Simulation summary

As<sub>5</sub>In<sub>6</sub>P in Cm, -4.5% biaxial strain in the (100) plane by r2SCAN meta-GGA -> lattice constant a 19.49 Å, lattice constant b 4.105 Å, lattice constant c 8.212 Å, density 5.659 g/cm³, mean distance to the nearest neighbour 2.582 Å, shortest distance from As to its first shell of neighbours 2.596 Å
ordered Cd<sub>0.25</sub>Zn<sub>0.75</sub>S<sub>0.75</sub>Se<sub>0.25</sub> in R3m, -1.5% uniaxial strain along [0001] by GGA-PBEsol -> lattice constant a 7.886 Å, lattice constant c 9.429 Å, density 4.745 g/cm³, mean distance to the nearest neighbour 2.368 Å, shortest distance from S to its first shell of neighbours 2.336 Å, longest distance from S to its first shell of neighbours 2.499 Å
cobalt(II) oxide in R3m, -2% biaxial strain in the (0001) plane by GGA-PBEsol -> lattice constant a 3.076 Å, lattice constant c 7.604 Å, density 5.989 g/cm³, mean distance to the nearest neighbour 1.858 Å, shortest distance from Co to its first shell of neighbours 1.858 Å, longest distance from Co to its first shell of neighbours 1.901 Å; vs lab value: unstrained CoO (halite, Fm-3m): density 6.45 g/cm³ (calculated from molar volume)
HfTiO4 in C2/m, +1.5% biaxial strain in the (001) plane by GGA-PBEsol -> lattice constant a 12.84 Å, lattice constant b 3.921 Å, lattice constant c 6.692 Å, density 6.000 g/cm³, mean distance to the nearest neighbour 1.916 Å, shortest distance from Ti to its first shell of neighbours 1.745 Å; vs lab value: unstrained HfTiO4 (Pbcn): density 7.21 g/cm³
AlMn<sub>8</sub>Nb<sub>2</sub>V in P3m1 by GGA-PBE -> lattice constant a 4.737 Å, lattice constant c 7.777 Å
monoclinic cesium hydrogen sulfate, -0.5% biaxial strain in the (100) plane by GGA-PBE -> lattice constant a 8.419 Å, lattice constant b 5.955 Å, lattice constant c 11.25 Å, density 3.121 g/cm³, mean distance to the nearest neighbour 1.585 Å, shortest distance from O to its first shell of neighbours 1.030 Å; vs lab value: CsHSO4 (P21/c): a = 7.781, b = 8.147, c = 7.722 Å (single crystal, single-crystal X-ray diffraction, on the paper's own axes); unstrained CsHSO4 (P21/c): density 3.35 g/cm³
BCoDyMn<sub>3</sub> in P6/mmm by GGA-PBE -> lattice constant a 5.096 Å, lattice constant c 7.025 Å
ordered Ga<sub>0.6</sub>Al<sub>0.4</sub>As<sub>0.8</sub>Sb<sub>0.2</sub> in R3m, +0.8% biaxial strain in the (0001) plane by GGA-PBEsol -> lattice constant a 4.111 Å, lattice constant c 49.83 Å, density 4.675 g/cm³, mean distance to the nearest neighbour 2.476 Å, shortest distance from Ga to its first shell of neighbours 2.456 Å, longest distance from Ga to its first shell of neighbours 2.641 Å
Ge<sub>2</sub>Ni<sub>5</sub>PtSi<sub>4</sub> in Pm, -1.5% biaxial strain in the (010) plane by GGA-PBEsol -> lattice constant a 5.615 Å, lattice constant b 3.380 Å, lattice constant c 7.760 Å, density 8.434 g/cm³, mean distance to the nearest neighbour 2.318 Å, shortest distance from Si to its first shell of neighbours 2.259 Å
Sc3Al2N5 in C2/m, -3% biaxial strain in the (100) plane by GGA-PBEsol -> lattice constant a 10.16 Å, lattice constant b 2.973 Å, lattice constant c 7.258 Å, density 4.441 g/cm³, mean distance to the nearest neighbour 2.085 Å, shortest distance from Al to its first shell of neighbours 2.031 Å
MoN<sub>2</sub>Zr in P-3m1, -1.5% biaxial strain in the (0001) plane by GGA-PBE -> lattice constant a 2.926 Å, lattice constant c 5.892 Å, density 8.181 g/cm³, mean distance to the nearest neighbour 2.214 Å, shortest distance from Zr to its first shell of neighbours 2.298 Å, longest distance from Zr to its first shell of neighbours 2.298 Å
InGaSSe in P-6m2, -2% uniaxial strain along [0001] by PBE+D3(BJ) -> lattice constant a 3.813 Å, lattice constant c 15.84 Å, density 4.922 g/cm³, mean distance to the nearest neighbour 2.508 Å, shortest distance from S to its first shell of neighbours 2.407 Å, longest distance from S to its first shell of neighbours 2.407 Å